{"compound": "MnP-type palladium monosilicide", "system": "-0.75% (001) biaxial strain", "method": "DFT-PBE", "volume [Å³ per atom]": 15, "observed": "unstrained PdSi (Pnma): volume = 14.65 Å³/atom (diffraction)"}
{"compound": "rhombohedral PdAg4Cd2In", "space_group": "R-3m", "method": "DFT (LDA)", "density of states within about 0.2 eV of the Fermi level [states/eV per atom]": 0.295}
{"compound": "wurtzite ZnS", "space_group": "P63mc", "method": "DFT-PBE", "remark": "without LO-TO splitting", "highest zone-center phonon frequency [cm⁻¹]": 322, "observed": "ZnS (F-43m): highest zone-centre phonon = 277 cm⁻¹ (Raman scattering at room temperature)"}
{"compound": "trigonal MgCd2S3", "space_group": "P3m1", "method": "WC", "remark": "doubtful: it includes the strain energy of another functional's geometry", "formation energy [eV per atom]": -0.9}
{"compound": "NaCu3Ru2S6", "space_group": "C2/m", "system": "+2.25% shear strain between [100] and [010]", "method": "DFT-PBE", "density of states within about 0.4 eV of the Fermi level [states/eV per atom]": 0.525, "energy relative to the unstrained cell [meV/atom]": 0.051, "shear stress [GPa]": 0.243}
{"compound": "orthorhombic ZrTa2MoSi8", "space_group": "C222", "method": "DFT-PBEsol", "density of states within about 0.4 eV of the Fermi level [states/eV per atom]": 0.370}
{"compound": "rhombohedral MgReAs2", "space_group": "R3m", "method": "PET-OMAD-S (machine-learned potential)", "remark": "without LO-TO splitting", "highest zone-center phonon frequency [cm⁻¹]": 304}
{"compound": "hexagonal BiTaSe4", "space_group": "P-6m2", "system": "+1.5% (0001) biaxial strain", "method": "WC", "density of states within about 0.2 eV of the Fermi level [states/eV per atom]": 0.783}
{"compound": "hexagonal Au3Sb", "space_group": "P-6m2", "method": "DFT-PBEsol", "density [g/cm³]": 15.41, "mean distance to the nearest neighbour [Å]": 2.874, "lattice constant a [Å]": 3.097, "lattice constant c [Å]": 9.242, "shortest distance from Au to another atom [Å]": 2.826}
{"compound": "monoclinic Pt3NiSi4", "space_group": "Pm", "system": "-2% (010) biaxial strain", "method": "LAK", "density of states within about 0.2 eV of the Fermi level [states/eV per atom]": 0.242}
{"compound": "Sc2TiSiO7", "space_group": "Cm", "system": "-1.2% biaxial strain in the (001) plane", "method": "DFT-PBE", "longest distance from O to its first shell of neighbours [Å]": 2.106, "strain normal to the (001) plane [%]": 1.251}
{"compound": "corundum vanadium(III) oxide", "method": "DFT-PBEsol", "volume [Å³ per atom]": 9, "observed": "volume = 9.88 Å³/atom (diffraction)"}
{"compound": "In2GaSe2S", "system": "sheet", "method": "DFT-PBEsol", "electron affinity [eV]": 4.5}
{"compound": "TaNbC2", "space_group": "R-3m", "system": "+0.75% uniaxial strain along [0001]", "method": "DFT-PBEsol", "lowest optical phonon at the zone centre (negative if imaginary) [cm⁻¹]": 102.7}
{"compound": "tetragonal Mo3Co", "space_group": "P4/mmm", "method": "vdW-DF-C09", "density of states within about 0.2 eV of the Fermi level [states/eV per atom]": 1.237, "mean Fermi velocity [10⁵ m/s]": 3.371, "spin polarisation near the Fermi level [%]": -16.59, "largest spin moment on one atom [μB]": 1.176}
{"compound": "cubic Ni2AuPb", "space_group": "Fm-3m", "method": "revPBE", "volume [Å³ per atom]": 16}